Computed values

formula; space group; case; experiment; functional; remark; result
Sb2Te3; R-3m; sheet, 1 layer; -; hybrid DFT (HSE06); -; CBM depth below vacuum 4.09 eV
CoCuAl₂; P4/mmm, no. 123; ruthenium atom occupying a cobalt lattice site, 25% Ru; -; DFT (PBEsol); -; "electronic density of states near the Fermi level (within about 0.4 eV) 0.405 states/eV per atom; spin polarisation near the Fermi level -0.19 %; net magnetic moment of the simulation cell (spin only) 0.119 μ_B; largest local magnetic moment (spin contribution) 0.080 μ_B"
NaBaBi; P6̄2m, no. 189; -; -; HSE06@PBE; -; calculated lowest direct bandgap 0.966 eV
PbHfS₃; Pnma, no. 62; (010)-oriented surface, 5.7 Å film; -; DFT (PBEsol); -; calculated band-gap energy 1.66 eV
Mg2Cd2SeTe3; Pmmm; neutral Cd-on-Mg antisite, 32-atom cell; -; DFT (r2SCAN); -; "mean outward relaxation of the nearest neighbours around the defect 0.039 angstrom; max. displacement of host atoms 0.072 angstrom"
CsCuCl₂Br; Cmcm, no. 63; -; -; PET-OMat-S (machine-learned potential); without LO-TO splitting; highest phonon wavenumber at q = 0 (without LO–TO splitting) 269 1/cm
Al2PSb; R3m; (11-20) surface, 6.2 Å film; -; DFT (PBEsol); -; vacuum work function 5.13 eV
eta-AuSn₄; Ccce, no. 68; (001)-oriented surface, 12.9 Å film; -; DFT (PBEsol); -; electronic density of states near the Fermi level (within about 0.2 eV) 0.485 states/eV per atom
TaNbCN; P3m1; -; -; DFT (PBEsol); -; "unit-cell parameter a 3.234 angstrom; lattice constant c 5.871 angstrom"
MgZnO2; R-3m; neutral Li interstitial, under +2.4% of biaxial strain in the (0001) plane ({111} on the underlying cubic axes), 28-atom cell, from the pure elements; -; DFT (PBEsol); -; defect formation energy 2.28 eV
rock-salt CaSe; Fm-3m; (110) surface, 8.3 Å film; CaSe (Fm-3m): electron affinity = 2.32 eV (temperature dependence of conductivity and thermionic emission); DFT (r2SCAN); -; CBM depth below vacuum 2.17 eV
Zr₂AlRu₃; P3̄m1, no. 164; -; -; DFT (PBEsol); -; atomic volume 15.7 Å3/atom
MnNbO₄; I4̄m2, no. 119; -; -; DFT (PBE); -; "electronic density of states near the Fermi level (within about 0.2 eV) 0.250 states/eV per atom; spin polarisation near the Fermi level 80.93 %; largest local magnetic moment (spin contribution) 3.299 μ_B"
ordered In₀.₇₅Ga₀.₂₅P₀.₅As₀.₅; Fmm2, no. 42; -; -; DFT (r2SCAN); -; "highest Gamma-point phonon wavenumber of the calculated cell 327.9 1/cm; enthalpy of mixing ΔH_mix from the P4̄m2 end members In₂PAs and Ga₂PAs 10.19 meV per atom"
hexagonal GaP; -; (112̄0)-oriented surface, 9.7 Å film; GaP (P63mc): band gap = 2.19 eV (nanostructure, film, 10 K, photoluminescence excitation); GLLB-SC; -; calculated lowest direct bandgap 2.967 eV
YSc₃In₂N₆; Pmm2, no. 25; neutral nitrogen vacancy (site 5 of 6), 24-atom cell; -; DFT (PBE); -; "mean outward relaxation of the nearest neighbours around the defect 0.007 angstrom; max. displacement of host atoms 0.128 angstrom"
zinc-blende SiGe; F-43m; -; -; PET-OMat-S (machine-learned potential); -; atomic volume 21.9 Å3/atom
NiCuAl; Cm, no. 8; (010)-oriented surface, 8.2 Å film; -; AM05; -; electronic density of states near the Fermi level (within about 0.2 eV) 0.566 states/eV per atom
SiO₂; -; slab cut parallel to the (110) plane, about 12 Å thick; -; DFT (PBE); -; CBM depth below vacuum 4.21 eV
t-Se; -; neutral selenium vacancy, 27-atom cell; -; PBE+D3(BJ); -; "mean outward relaxation of the nearest neighbours around the defect -0.214 angstrom; max. displacement of host atoms 0.253 angstrom"
hcp Y; P63/mmc; -; a = 3.648, c = 5.732 Å (α, 298 K), density = 4.5 g/cm³ (hcp, 293 K); DFT (PBEsol); -; "unit-cell parameter a 3.596 angstrom; lattice constant c 5.594 angstrom; ρ 4.714 g/cm³; mean nearest-neighbour distance 3.483 angstrom; minimum interatomic distance 3.483 angstrom"
ordered Sn₀.₅Ge₀.₅Sb₂Te₄; -; lead atom occupying an antimony lattice site (site 3 of 4) in a sheet, 25% Pb; -; DFT (LDA); -; "unit-cell parameter a 4.184 angstrom; b-axis length 7.298 angstrom; vertical distance between the top and bottom atoms 11.11 angstrom; ⟨d⟩ from the doped site to its 6 NNs 3.153 angstrom; change in the in-plane area per atom -0.301 %"
AlCo; P4/mmm; -; -; DFT (PBEsol); -; atomic volume 11.2 Å3/atom
Sc₂In₃AlN₆; Pm, no. 6; neutral scandium vacancy (site 1 of 2), 24-atom cell; -; mBJ; -; "calculated largest Eg near the Fermi energy 1.161 eV; calculated energy of the lowest unoccupied state relative to the highest occupied state 0.000 eV"
fluorite-type CoSi2; Fm-3m; (111) surface, 6.1 Å film; -; DFT (PBE); -; electronic density of states near the Fermi level (within about 0.2 eV) 0.556 states/eV per atom
Sn2PbSiGe4; Pm; -; -; DFT (PBEsol); -; atomic volume 27.3 Å3/atom
TaNbN; P31m, no. 157; antimony atom occupying a tantalum lattice site, 16.7% Sb; -; DFT (PBEsol); -; electronic density of states near the Fermi level (within about 0.4 eV) 0.396 states/eV per atom
InSbSTe2; R3m; sheet, 1 layer; -; MS2; doubtful; CBM depth below vacuum 5.22 eV
NiFe; -; slab cut parallel to the (001) plane, about 8 Å thick ({311} on the underlying cubic axes); -; DFT (PBEsol); -; "electronic density of states near the Fermi level (within about 0.2 eV) 0.907 states/eV per atom; spin polarisation near the Fermi level -62.92 %; largest local magnetic moment (spin contribution) 2.881 μ_B"
Sc₂In; P6₃/mmc, no. 194; (112̄0)-oriented surface, 7.6 Å film; -; DFT (PBE); -; electronic density of states near the Fermi level (within about 0.2 eV) 1.421 states/eV per atom
sulfohalite (Na₆S₂O₈FCl); -; neutral sodium self-interstitial, 36-atom cell, from the pure elements; -; PW91; doubtful: it includes the strain energy of another functional's geometry; defect formation energy 2.80 eV
MgScPtSi; P6₃mc, no. 186; (101̄0)-oriented surface, 3.7 Å film; -; DFT (PBEsol); -; vacuum work function 3.00 eV